When a two-dimensional structure of CrOCl is calculated with HSE06 hybrid DFT, the magnetic moment is 1.00 μB per atom. When LaHfNO2 in Pmma is calculated with DFT (PBE), the formation energy is -2.69 eV per atom. We ran DFT (PBE) on InBSBr4 in F-43m and found that its lowest optical phonon at the zone centre (negative if imaginary) is -79.48 cm⁻¹. When CaSnF$_6$ in R-3 (on the lattice of CdSnF6) is calculated with revPBE, the calculated smallest direct gap is 5.014 eV. We ran HSE06@PBE on CdZn$_2$S$_3$ in P3m1 (-2.4% uniaxial strain along [1-100]) and found that its calculated band gap is 2.36 eV. When SnW3Se6Te2 in Pm is calculated with DFT (PBE), the calculated band gap is 0.00 eV. We ran r2SCAN meta-GGA on a two-dimensional structure of WMo$_3$SSe$_7$ (remark: doubtful) and found that its electron affinity is 4.09 eV. We ran DFT-LDA on Co5Ni in P2/m (+1.5% biaxial strain in the (001) plane) and found that its magnetic moment is 1.43 μB per atom. We ran DFT-LDA on Sb$_2$Se$_2$Te in R-3m (-1% biaxial strain in the (0001) plane) (remark: without LO-TO splitting) and found that its highest zone-center phonon is 195 cm⁻¹. We ran DFT (PBE) on Pb$_2$LuNbO$_6$ in Fm-3m and found that its calculated band gap is 2.42 eV. When In$_4$Se$_3$S in P3m1 is calculated with PBE+D3 (remark: doubtful: it includes the strain energy of another functional's geometry), the formation energy is -0.56 eV per atom. When cubic Ba$_2$BiTaO$_6$ in Fm-3m (+2% uniaxial strain along [001]) is calculated with DFT (PBE), the volume is 16.5 Å³ per atom. We ran DFT (PBE) on MgZn2O3 in Imm2 (-1% uniaxial strain along [010]) and found that its electron effective mass is 0.23 electron masses. When Ba$_3$Al$_2$Pb$_2$ in Immm is calculated with r2SCAN meta-GGA, the density is 5.658 g/cm³, the mean distance to the nearest neighbour is 3.112 Å, the lattice constant a is 4.678 Å, the lattice constant b is 5.302 Å, the lattice constant c is 20.83 Å and the mean distance from the Pb site to its 2 nearest neighbours is 2.832 Å. When beta-quartz SiO$_2$ (+0.5% uniaxial strain along [0001]) is calculated with DFT (PBE), the lattice constant a is 5.097 Å, the lattice constant c is 5.616 Å, the density is 2.369 g/cm³, the mean distance to the nearest neighbour is 1.623 Å, the shortest distance from O to its first shell of neighbours is 1.623 Å and the longest distance from O to its first shell of neighbours is 1.623 Å. Experiment gives unstrained SiO2 (high quartz, P6222) a density of 2.52 g/cm³ (theoretical density, high-temperature phase). Experiment gives unstrained SiO2 (β-quartz, P6222) a = 5.01, c = 5.446 Å. When WMoN2 in P-6m2 (+2% biaxial strain in the (0001) plane, other dimensions held) is calculated with PET-MAD-S 1.6 (machine-learned potential), the lowest optical phonon at the zone centre (negative if imaginary) is 84.08 cm⁻¹. We ran MACE-MPA-0 (machine-learned potential) on rutile-type CaBr$_2$ in P4$_2$/mnm and found that its volume is 34.7 Å³ per atom. Experimentally, CaBr2 (Pnnm) has a volume of 32.74 Å³/atom (diffraction). When MoWS$_4$ in P-6m2 (-1% biaxial strain in the (0001) plane) is calculated with PBE+D3(BJ), the strain normal to the (0001) plane is 0.340 %. When WNbAlN3 in P-62m is calculated with r2SCAN+rVV10 (remark: doubtful: it includes the strain energy of another functional's geometry), the energy relative to the P-6 order is -11.50 meV/atom. We ran DFT (PBE) on ZnGeAs$_2$ in R3m and found that its density of states within about 0.2 eV of the Fermi level is 0.170 states/eV per atom, its mean Fermi velocity is 4.474 10⁵ m/s and its energy relative to the I-42d structure is 57.34 meV/atom. We ran GLLB-SC on KBiZr2O6 in Pmm2 (+2.4% uniaxial strain along [010]) and found that its calculated smallest direct gap is 5.863 eV. When K$_3$TaNb$_2$O$_9$ in Cmmm (-0.5% uniaxial strain along [010]) is calculated with DFT (PBEsol), the lattice constant a is 5.651 Å, the lattice constant b is 16.83 Å, the lattice constant c is 3.990 Å, the density is 5.496 g/cm³, the mean distance to the nearest neighbour is 2.153 Å and the shortest distance from Nb to its first shell of neighbours is 1.989 Å. When BiSbSeTe$_2$ in C2/m (+3% biaxial strain in the (100) plane) is calculated with PBE+D3, the energy relative to the unstrained cell is 12.91 meV/atom and the mean in-plane stress, positive in tension is 2.030 GPa. We ran r2SCAN+D4 on Se in P3$_1$21 (remark: doubtful: it relaxed to a cell whose proportions differ from the given one's by over 8%) and found that its elastic constant C33 is 86.88 GPa, its elastic constant C44 is 19.74 GPa, its Poisson's ratio (Hill average) is 0.266, its longitudinal speed of sound in a polycrystal is 2.572 km/s, its transverse speed of sound in a polycrystal is 1.452 km/s and its elastic Debye temperature is 159.2 K. Measurements on Se (P3121) find a C33 of 74.1 GPa, a C44 of 18.3 GPa (single crystal), a Poisson's ratio of 0.27, a longitudinal speed of sound of 3350 m/s (293 K) and a Debye temperature of 150 K (hexagonal, low-temperature value). Measurements on Se (amorphous) find a transverse speed of sound of 0.96 km/s (290 K).